Simulation summary

PET-MAD-S 1.6 (machine-learned potential) run on ordered ZnGe0.5Si0.5N2 (#4), +1% biaxial strain in the (001) plane finished: energy relative to the unstrained cell = 2.557 meV/atom, mean in-plane stress, positive in tension = 3.773 GPa
TPSS run on Co2 Ir1 Pd2 Si5 (#99) (remark: doubtful: it includes the strain energy of another functional's geometry) finished: formation energy = -0.4 eV/atom
WC run on AgBiS2 (silver bismuth disulfide) (#166), +3.6% uniaxial strain along [11-20] finished: energy relative to the unstrained cell = 5.657 meV/atom, uniaxial stress, positive in tension = 2.373 GPa
DFT-r2SCAN run on ZnSiP2 (zinc silicon diphosphide) (#123) (remark: doubtful) finished: mean Fermi velocity = 10.27 10⁵ m/s
DFT-PBEsol run on Ge2 Mo1 Nb1 Si6 W2 (#6), +1% biaxial strain in the (001) plane finished: lattice constant a = 6.552 Å, lattice constant b = 3.267 Å, lattice constant c = 7.969 Å, density = 8.473 g/cm³, mean distance to the nearest neighbour = 2.616 Å, shortest distance from W to its first shell of neighbours = 2.596 Å
GW (G0W0 from PBEsol) run on Cs2Se (caesium selenide) (#194), at 0.5 GPa finished: calculated band gap = 3.3 eV
PET-MAD-S 1.6 (machine-learned potential) run on Be3 O4 Zn1 (#121), +0.5% biaxial strain in the (001) plane finished: energy relative to the unstrained cell = 0.325 meV/atom, mean in-plane stress, positive in tension = 1.307 GPa
PET-OMAD-S (machine-learned potential) run on NbTaN2 (P-6m2), -1.5% biaxial strain in the (0001) plane, other dimensions held finished: energy relative to the unstrained cell = 11.17 meV/atom, mean in-plane stress, positive in tension = -11.88 GPa
DFT (LDA) run on LaCuGa3 (I-4m2) finished: volume = 18 Å³/atom; vs experiment: LaCuGa3 (I4mm): volume = 19.17 Å³/atom (293 K, diffraction)
PET-OMAD-S (machine-learned potential) run on Lu1 O3 Y1 (#156), -3% biaxial strain in the (0001) plane, other dimensions held finished: energy relative to the unstrained cell = 21.31 meV/atom, mean in-plane stress, positive in tension = -11.81 GPa
DFT (LDA) run on Ge5 Si1 (#164), -2% biaxial strain in the (0001) plane finished: energy relative to the unstrained cell = 11.24 meV/atom, mean in-plane stress, positive in tension = -4.350 GPa
revPBE+D3(BJ) run on LaCu2 (P6/mmm) finished: volume = 20 Å³/atom; vs experiment: volume = 20.76 Å³/atom (diffraction)
DFT-PBE run on Nb1 Ti3 (#38) finished: density = 5.590 g/cm³, mean distance to the nearest neighbour = 2.828 Å, lattice constant a = 9.439 Å, lattice constant b = 2.984 Å, lattice constant c = 4.988 Å, shortest distance from Nb to another atom = 2.815 Å
DFT-PBE run on Co3 Mg1 O4 (#25), at 10 GPa (remark: doubtful) finished: volume = 10 Å³/atom
DFT-PBE run on Ge2SiN4 (P21/m), +3% uniaxial strain along [001], other dimensions held (remark: doubtful) finished: energy relative to the unstrained cell = 10.24 meV/atom
DFT (LDA) run on Ag1 C1 Zr2 (#194), on the lattice of Zr2InC finished: density of states within about 0.2 eV of the Fermi level = 0.841 states/eV per atom